Hg3SeTe2 (space group Cm), Cm order
functional: DFT-r2SCAN
crystal density: 7.720 g cm⁻³
nearest-neighbor distance averaged over all atoms: 2.748 Å
cell length a: 7.896 Å
lattice constant b: 13.69 Å
unit-cell parameter c: 7.899 Å
conventional-cell β: 109.4 degrees

FeTi2S4 (space group Fd-3m)
functional: DFT-r2SCAN
magnetization M: 0.12 μB per atom

TlGaTe2 (thallium gallium telluride) (space group Ama2, orthorhombic)
functional: DFT-HSE06
V/N: 43.3 A^3/atom
experiment: TlGaTe2 (I4/mcm): volume = 30.48 Å³/atom (diffraction)

VFeNi2 (space group P4/mmm, tetragonal)
functional: DFT-PBEsol
remark: doubtful
cell length a: 3.453 Å
unit-cell parameter c: 3.651 Å
crystal density: 8.553 g cm⁻³
nearest-neighbor distance averaged over all atoms: 2.441 Å
shortest V nearest-neighbour distance: 2.441 Å
first-shell V bond distance (max.): 2.512 Å

V3W5 (space group Im-3m, cubic)
functional: PBEsol+DMFT
maximum dynamically screened moment of a d shell in the paramagnetic state: 0.101 μ_B
largest equal-time local magnetic moment of any d shell: 1.781 μ_B
mass enhancement factor: 1.091

Sr2FeZnO6 (space group Fm-3m, cubic)
functional: MACE-MPA-0 (machine-learned potential)
V/N: 12.1 A^3/atom

Mg2Hf2Sc (space group I4/mmm, tetragonal)
functional: optPBE-vdW
theoretical E_gap: 0.00 eV

Ta4V5 (space group P-3m1, trigonal), using the Ta4Nb5 cell parameters
functional: DFT-PBEsol
nearest-neighbor distance averaged over all atoms: 2.769 Å
mean V-site bond distance (CN = 8): 2.826 Å

UCd (space group P4/mmm, tetragonal)
functional: optB88-vdW
theoretical E_gap: 0.00 eV

Hg2Cd3Te5 (space group R3m, rhombohedral), -1% (11-20) biaxial strain
functional: DFT-PBEsol
V/N: 34.0 A^3/atom

ZrTi3S8 (space group R-3m, rhombohedral)
functional: r²SCAN0
theoretical lowest direct bandgap: 1.632 eV

C5H13N3O3 (space group P-1), +1% biaxial strain in the (001) plane
functional: r²SCAN+D3(BJ)
V/N: 8.8 A^3/atom
experiment: unstrained C5H13N3O3 (P-1): volume = 9.02 Å³/atom (120 K, diffraction)

CoNi12Ag3 (space group P4/mmm, tetragonal)
functional: DFT-HSE06
remark: doubtful: the cell isn't fully relaxed
V/N: 12.6 A^3/atom

CrGaB2O6 (space group R-3, rhombohedral), +0.75% uniaxial deformation along [0001]
functional: rSCAN
remark: doubtful
electron band mass: 4.39 m_e

rhombohedral Ba2BiTaO6, at 2 GPa
functional: DFT-PBEsol
median optical transition energy E_med: 6.515 eV

CaAs (space group P-62m, hexagonal), +0.5% uniaxial deformation along [0001]
functional: DFT-PBEsol
mean density of states in a window of roughly ±0.4 eV centred on EF: 0.150 states/eV per atom
strain energy Es: 0.189 meV atom⁻¹
σ_uniaxial (tensile > 0): 0.438 GPa

C6H14As4O4Te2 (space group P-1, triclinic)
functional: SOGGA11
theoretical E_gap: 0.60 eV

CrCo2NiN (space group P4/mmm)
functional: BEEF-vdW
magnetization M: 0.97 μB per atom

Au15AgSn4 (space group P4/mmm, tetragonal), using the Pd15AgSn4 cell parameters
functional: HISS
mean density of states in a window of roughly ±0.4 eV centred on EF: 0.246 states/eV per atom

Sc6O (space group P-31m, trigonal), -3.6% (0001) biaxial strain
functional: MS1
mean density of states in a window of roughly ±0.2 eV centred on EF: 1.438 states/eV per atom
strain energy Es: 30.97 meV atom⁻¹
direction-averaged in-plane stress σip (positive for tension): -6.342 GPa

RhPtCuAl6 (space group P4mm)
functional: MACE-MPA-0 (machine-learned potential)
lowest zone-center optical phonon frequency (negative if imaginary): 72.93 cm^-1

Ag4C4N4Te3S (space group Pm, monoclinic), +3% (001) biaxial strain
functional: DFT-PBEsol
first-shell Ag bond distance (max.): 2.181 Å
strain along the (001) plane normal: 0.545 %

Si2C3 (space group Imm2, orthorhombic), at 3 GPa
functional: rev-vdW-DF2
mean density of states in a window of roughly ±0.2 eV centred on EF: 0.169 states/eV per atom

Ta3Al4 (space group Immm, orthorhombic)
functional: DFT-PBEsol
heat of formation: -0.17 eV per atom

CeZnGe (space group P6_3/mmc, hexagonal)
functional: DFT-HSE06
theoretical E_gap: 0.00 eV

TiTa4Fe5 (space group P4/mmm, tetragonal), (001)-plane biaxial strain: +2.4%, cell clamped out of plane
functional: DFT-PBEsol
remark: doubtful
mean density of states in a window of roughly ±0.2 eV centred on EF: 0.765 states/eV per atom
spin polarization ratio near the Fermi energy: 70.41 %
strain energy Es: 23.86 meV atom⁻¹

Sc4AuCu2Zn (space group R-3m, rhombohedral)
functional: DFT-PBEsol
mean density of states in a window of roughly ±0.2 eV centred on EF: 0.780 states/eV per atom
Hill-averaged shear modulus GH: 40.95 GPa
VRH Young's modulus: 107.9 GPa
second-order elastic constant C11: 164.4 GPa
second-order elastic constant C12: 71.57 GPa
second-order elastic constant C13: 61.63 GPa

ilmenite nickel titanate, at 12 GPa
functional: DFT-r2SCAN
relative change in volume ΔV/V0: -5.148 %

Cs2RuCl5Br (space group I4mm, tetragonal), +1.5% uniaxial deformation along [100]
functional: DFT-r2SCAN
V/N: 31.2 A^3/atom

KFeO3 (space group Pm-3m, cubic), 120° spiral magnetic order
functional: DFT-r2SCAN
theoretical E_gap: 0.00 eV

ScGaGe (space group Cmcm, orthorhombic)
functional: DFT-PBEsol
Debye temperature derived from elastic moduli: 336.0 K

C4Cl3CoO4Ge (space group R3, rhombohedral), at 0.5 GPa
functional: rev-vdW-DF2
remark: doubtful
harmonic average of the effective mass of holes over crystal directions: 7.661 m_e